Computed values

Mo4STe7 (Pm); rev-vdW-DF2; minimum first-shell distance around Te: 2.719 angstrom; distance from Te to its farthest first-shell neighbor: 2.755 angstrom
Ge4SSe2Te (Pm, monoclinic), (001) biaxial strain, ε = -1%; LDA+SOC; conduction-band effective mass: 0.22 m₀
Hf2O8TiZr (P2/m, monoclinic), +0.5% uniaxial strain parallel to [001]; HSE; calculated energy gap: 3.90 eV
KRbInNaCl6 (F-43m); PBEsol+D3; conduction-band effective mass: 0.41 m₀
B2NP (Cmm2, orthorhombic), pressure: 2 GPa; MACE-MPA-0+D3(BJ) (machine-learned potential) (remark: doubtful: it relaxed to a cell whose proportions differ from the given one's by over 8%); volume per atom: 11.0 Å³/atom
barium copper sulfide fluoride (BaCuSF) (P4/nmm, tetragonal); GGA-PBEsol; calculated energy gap: 1.46 eV [experiment: band gap 3.2 eV (298 K, bulk sample, undoped)]
titanium(IV) carbide (TiC) (Fm-3m, cubic), in the unit cell of TiN; PET-OMAD-S (machine-learned potential); Voigt–Reuss–Hill shear modulus: 169.6 GPa; Hill Young's modulus EH: 417.6 GPa; elastic modulus C11: 614.2 GPa; elastic modulus C12: 81.19 GPa; elastic modulus C44: 124.2 GPa; ν_VRH: 0.231 [experiment: unstrained TiC (Fm-3m): shear modulus 186 GPa (single crystal, 298 K), C12 110 GPa (single crystal), Poisson's ratio 0.19 (ceramic, 298 K, hot-pressed, pulse echo overlap); unstrained TiC (NaCl type, Fm-3m): Young's modulus 451 GPa (298 K); unstrained TiC (cubic, Fm-3m): C11 500 GPa (single crystal, 298 K), C44 175 GPa (single crystal, 298 K)]
ScGaN2 (R-3m), +0.5% biaxial strain in the (0001) plane; PET-OMat-S (machine-learned potential); volume per atom: 10.8 Å³/atom
LiAg2 (P2/m); DFT-LDA; length of lattice vector a: 4.684 angstrom; unit-cell parameter b: 2.857 angstrom; lattice parameter c: 6.839 angstrom; density: 8.215 g/cc; average nearest-neighbour interatomic distance: 2.668 angstrom; interaxial angle β in the conventional cell: 100.4 °
lithium metagermanate (Li2GeO3) (Cmc21, orthorhombic), (010) biaxial strain, ε = +1%; PBE+D3(BJ) (remark: doubtful); hole eff. mass (directional harmonic avg.): 3.117 m₀
SiGe (P-3m1), +2.4% biaxial strain in the (11-20) plane; GGA-PBE (remark: without LO-TO splitting); highest optical phonon frequency at Γ: 456 cm^-1 [experiment: Si0.5Ge0.5 (diamond-type random alloy, Fd-3m): highest zone-centre phonon 490 cm⁻¹ (film, 300 K, Raman scattering)]
CNTaW (Pm, monoclinic), (001) biaxial strain, ε = +1.5%; r²SCAN; D(E) averaged from about 0.4 eV below to about 0.4 eV above EF: 0.286 states/eV per atom; E(ε) − E(0): 11.18 meV per atom; mean in-plane stress σ∥ (positive = tensile): 10.80 GPa
ordered In0.75Al0.25N (R3m, rhombohedral), in the unit cell of In3GaN4; CHGNet 0.3.0 (machine-learned potential); Voigt–Reuss–Hill shear modulus: 26.65 GPa; Hill Young's modulus EH: 74.21 GPa; elastic modulus C11: 152.4 GPa; elastic modulus C12: 90.47 GPa; elastic modulus C13: 87.74 GPa; elastic modulus C33: 209.2 GPa
zinc tin nitride (ZnSnN2) (Ima2, orthorhombic); PET-MAD-S 1.6 (machine-learned potential); lowest ω_opt(Γ) (< 0 if imaginary): -132.6 cm^-1
ilmenite-type zinc metatitanate; GGA-PBEsol; volume per atom: 10.3 Å³/atom
HfRe2 (P63/mmc); GGA-PBE; D(E) averaged from about 0.4 eV below to about 0.4 eV above EF: 0.864 states/eV per atom